crystal & symmetry & case & theory & remark & result & lab value \\
\hline
hexagonal magnesium diboride & - & uniaxial [11-20] strain of -1% & DFT-r2SCAN & - & density of states within about 0.2 eV of the Fermi level 0.215 states/eV per atom; mean Fermi velocity 8.823 10⁵ m/s; Drude plasma energy (mean over directions) 7.126 eV; resistivity times mean free path, ρλ (mean over directions) 9.214 10⁻¹⁶ Ω m²; energy relative to the unstrained cell 1.247 meV/atom; uniaxial stress, positive in tension -4.386 GPa & unstrained MgB2 (P6/mmm): plasma energy = 6.3 eV (in the basal plane, 295 K, ellipsometry and reflectivity) \\
NbSiAs & P4/nmm, No. 129 & - & DFT-r2SCAN & - & lattice constant a 3.503 Å; lattice constant c 7.920 Å; density 6.694 g/cm³; mean distance to the nearest neighbour 2.612 Å & a = 3.491, c = 7.899 Å (diffraction) \\
In2NSb & R3m & on the lattice of In2NAs & DFT-r2SCAN & - & resistivity times mean free path, ρλ (along c) 56.56 10⁻¹⁶ Ω m² & - \\
Mo2Al3 & I4/mmm, No. 139 & - & DFT-PBEsol & without LO-TO splitting & highest zone-center phonon 345 cm-1 & - \\